Q: What does PBEsol give for LiFe2B2 in #139 (with the lattice vectors of MgFe2B2)?
A: The ⟨d_NN⟩ is 2.064 angstrom and the mean Li-site bond distance (CN = 16) is 2.638 angstrom.

Task: estimate the PET-MAD-S 1.6 (machine-learned potential) result for C4H7I2NS2 in #9 (uniaxial strain ε = +2.4% along [010]).
Answer: V/N 16.0 Å3/atom
Experiment gives unstrained C4H7I2NS2 (Cc) a volume of 15.58 Å³/atom (293 K, diffraction).

Task: estimate the PBEsol result for Heusler Ni2MnSb.
Answer: V/N 13.3 Å3/atom
Measurements on it find a volume of 13.50 Å³/atom (diffraction).

Task: estimate the r2SCAN result for InGa3PAs2Sb in #1.
Answer: directional harmonic mean hole mass ⟨1/m_h*⟩⁻¹ 0.098 mₑ

Q: What does PBEsol give for Fe6Co2MnNi in P4mm (P4mm order with 0% unlike pairs)?
A: The V/N is 10.9 Å3/atom.

Q: What does LDA give for Ag2HgSiS2Se2 in #42?
A: The formation energy is -0.31 eV atom⁻¹.

Q: What does r2SCAN give for Y5ScIr3Pd3 in #44?
A: The V/N is 20.0 Å3/atom.

Task: estimate the OFR2 result for CrVZrN3 in #156 (+1.5% (0001) biaxial strain, out-of-plane dimension fixed) (remark: doubtful).
Answer: magnetization M 0.21 μB per atom